Crystal; Symmetry; System; Theory; Remark; Result; measured
CNNbZr; No. 99; under uniaxial strain of +3% in the [001] direction; DFT (PBE); -; "density of states within about 0.4 eV of the Fermi energy 0.390 states/eV per atom; tension-positive uniaxial stress 12.55 GPa"; -
Fe4Sb2Zr3; No. 189; under 3 GPa; PET-OMAD-S (machine-learned potential); -; atomic volume 16 A^3/atom; -
Mo3Se8W; No. 44; +1.6% (010) biaxial strain; GFN1-xTB (tight binding); doubtful; directional harmonic mean hole mass ⟨1/m_h*⟩⁻¹ 1.629 m_0; -
InAlO3; R-3c; -; DFT (r2SCAN); -; bulk modulus K 206 GPa; -
BiFeO6Pb2; No. 225; under 4 GPa; DFT (PBE); -; magnetization M 0.3 μB/atom; -
CSi9; No. 160; -; DFT (r2SCAN); -; atomic volume 18 A^3/atom; -
hexagonal CdTe; No. 186; -; SevenNet-l3i5+D3(BJ) (machine-learned potential); -; atomic volume 35 A^3/atom; CdTe (F-43m): volume 34.01 Å³/atom (diffraction)
GeN8Si5; No. 6; +1% (001) biaxial strain; DFT (PBE); -; "cell parameter a 7.794 Å; unit-cell parameter b 2.985 Å; c-axis lattice parameter 7.719 Å; density ρ 3.479 g/cm3; average nearest-neighbor distance ⟨d_NN⟩ 1.754 Å; minimum first-shell distance around Si 1.725 Å"; -
CdSSnTe; No. 160; -; PET-OMat-S (machine-learned potential); -; ΔE_f -0.4 eV/atom; -
CsCl-type AlCo; -; -0.5% (110) biaxial strain; PET-MAD-S 1.6 (machine-learned potential); -; lowest q = 0 optical phonon frequency ν_opt (minus sign if imaginary) 355.1 cm⁻¹; -
InTi; No. 166; -; DFT (r2SCAN); -; ΔE_f -0.1 eV/atom; -
CrP3Si3; No. 4; -; DFT (PBE); -; ΔE_f -0.1 eV/atom; -
Pb2S3SeZn2; No. 156; -; DFT (PBEsol); -; conduction-band effective mass 0.41 m_0; -
AsMgO6V; No. 8; -; optB88-vdW; -; computed band-gap energy 2.2 eV; -
Al2CuRu; No. 123; -3% (100) biaxial strain; DFT (PBE); -; lowest q = 0 optical phonon frequency ν_opt (minus sign if imaginary) 144.6 cm⁻¹; -
Ba2O6SbTa; No. 225; -; HSEsol; -; computed band-gap energy 2.6 eV; -
CaO4Zn3; No. 160; -; r²SCAN0; -; computed band-gap energy 3.6 eV; -
anatase (O2Ti); -; starting from the C2/c structure; hybrid DFT (HSE06); -; computed minimum direct band gap 3.993 eV; smallest direct gap 3.5 eV (anatase)
ScGaO3; P63/mmc; -; DFT (PBE); -; computed band-gap energy 2.6 eV; -
BaBi2Mn2; No. 139; -; DFT (PBEsol); not the ground state; atomic volume 27 A^3/atom; -
rhombohedral BaO3Ti; -; +2.4% (0001) biaxial strain; DFT (LDA); -; computed band-gap energy 2.3 eV; unstrained BaO3Ti (P4mm): band gap 3.4 eV
La3YMn2O8; P4mm; -; PBE+U; -; "cell parameter a 4.110 Å; c-axis lattice parameter 12.19 Å"; -
Zn3CoBr8; -; sheet; DFT (r2SCAN); -; maximum local spin moment 2.593 μ_B; -
α-GeTe; R3m; -; DFT (PBEsol); -; "cell parameter a 4.162 Å; c-axis lattice parameter 10.45 Å; density ρ 6.365 g/cm3; average nearest-neighbor distance ⟨d_NN⟩ 2.837 Å"; a = 4.156, c = 10.663 Å (rhombohedral, hexagonal axes), density 6.2 g/cm³ (approximate)
4H-Au; -; under uniaxial strain of -1.5% in the [0001] direction; DFT (PBEsol); -; computed band-gap energy 0.0 eV; unstrained Au (Fm-3m): band gap 0 eV (a metal, no gap)
As4In6NP; No. 25; +2.4% (001) biaxial strain; DFT (PBEsol); -; "cell parameter a 4.241 Å; unit-cell parameter b 12.86 Å; c-axis lattice parameter 5.640 Å; density ρ 5.580 g/cm3; average nearest-neighbor distance ⟨d_NN⟩ 2.465 Å; minimum first-shell distance around As 2.617 Å"; -
Cu3Ga; No. 221; with the lattice vectors of Ni3Ga; DFT (PBEsol); -; "density of states within about 0.2 eV of the Fermi energy 0.270 states/eV per atom; average electron speed at the Fermi level 11.31 10⁵ m/s"; -
O6Si2Ti; No. 5; under uniaxial strain of +1.6% in the [010] direction; HSEsol; -; computed minimum direct band gap 6.111 eV; -
Ta2VC3; C2/c; +2.25% shear strain between [100] and [010]; DFT (r2SCAN); -; "density of states within about 0.4 eV of the Fermi energy 0.421 states/eV per atom; E(ε) − E(0) 3.456 meV per atom; shear stress 4.617 GPa"; -
GaB5N4P2; Amm2; -; PBE+D3(BJ); -; ΔE_f -0.2 eV/atom; -
S2V; -; atomically thin sheet, with the lattice vectors of NbS2; DFT (r2SCAN); -; CBM depth below vacuum 6.3 eV; -
Ag2AuSn; No. 156; under 8 GPa; LDA (VWN); -; computed band-gap energy 0.0 eV; -